Calculated properties

Al4Zr2C5 [R-3m], -1.5% biaxial strain in the (0001) plane | TPSS | calculated electronic band gap 0.00 eV
YSc2Al2N5 [R3m], biaxially strained by +0.75% in the (10-10) plane | PBE | volume 11.0 Å^3/atom
MoPtSe2Te2 [P3m1] | rev-vdW-DF2 | volume 23.9 Å^3/atom
AsNbO4 [Cmmm] | HSE06@PBE | calculated electronic band gap 1.34 eV
CsCl-type cesium hydride [Pm-3m] | PBE | crystallographic density Dx 3.871 g/cm^3 | average nearest-neighbor distance 3.342 Å | unit-cell parameter a 3.858 Å | mean H-site bond distance (CN = 8) 3.342 Å; vs measured: a = 3.82 Å (powder, 100 K); CsH (rock salt, Fm-3m): density 3.42 g/cm³ (direct determination)
Cu2S (cuprous sulfide) [Pn-3m] | HSEsol | calculated direct gap Eg,dir 2.623 eV; vs measured: Cu2S (γ (chalcocite), P21/c): smallest direct gap 1.83 eV (film, 300 K, transmission and reflection)
SrCaNi5Zn5 [Cmm2], +1.5% uniaxial strain along [100] | PBE | DOS within ~0.4 eV of EF 0.586 states/eV per atom | strain energy 0.942 meV/atom | uniaxial tensile stress (negative in compression) 1.404 GPa
CaZnPt2F12 [P-1] | PBEsol0 | calculated direct gap Eg,dir 5.161 eV
W2MoO9 [P4/mmm] | PBEsol | DOS within ~0.4 eV of EF 0.225 states/eV per atom
HfSeTe, 2D form | LDA | WF 5.00 eV
PtHg3Se3Te [P4/mmm], using the PtPb3Se3Te cell parameters | r2SCAN | average nearest-neighbor distance 2.951 Å | mean Hg-site bond distance (CN = 6) 3.010 Å
NbSn3S8 [P-6m2] | PBE (remark: doubtful: it includes the strain energy of another functional's geometry) | ΔHf -0.24 eV/atom
Si7Ge4Sn3 [Cm], +2.4% biaxial strain in the (010) plane | optB88-vdW | strain energy 12.26 meV/atom | direction-averaged in-plane stress σip (positive for tension) 3.163 GPa
P2WO8 [Pnnm] | LDA | calculated direct gap Eg,dir 1.696 eV
WMo2S6 [P3m1], under uniaxial strain of +2% in the [11-20] direction | PBEsol | directionally averaged hole effective mass (harmonic mean) 0.621 m₀
InGaAlSb3 [Imm2], [010]–[100] shear strain: +1.5% | PET-OMat-S (machine-learned potential) | lowest ω_opt(Γ) (< 0 if imaginary) 43.35 cm-1
AlSb [R-3m], at 8 GPa | PBEsol (remark: without LO-TO splitting) | highest phonon wavenumber at q = 0 (without LO–TO splitting) 245 cm-1; vs measured: AlSb (F-43m) at ambient pressure: highest zone-centre phonon 319 cm⁻¹ (infrared reststrahlen reflectivity)
CoPdCu [P-3m1], biaxially strained by +0.75% in the (0001) plane | PBE | DOS within ~0.2 eV of EF 0.950 states/eV per atom | spin polarization near EF -63.92 % | maximum site-projected spin moment 1.757 μB
Al3InN4 [Pm-3m], under 9 GPa pressure | LDA | εs 31.8
Pb2MgMoO6 [I4/m], biaxially strained by -2% in the (001) plane | LDA | calculated direct gap Eg,dir 2.046 eV
HfSnGeSi3N8 [Pm], at 4.5 GPa | PBE | calculated electronic band gap 2.03 eV
HfWTi3C5 [R3m], biaxially strained by -1.5% in the (0001) plane | PBE | volume 10.5 Å^3/atom
HgPSe2 [R-3m], under 0.5 GPa pressure | PBE | (V − V0)/V0 -0.865 %
Sc2In3AlN6 [Cm] | MACE-MPA-0 (machine-learned potential) | compression modulus 163 GPa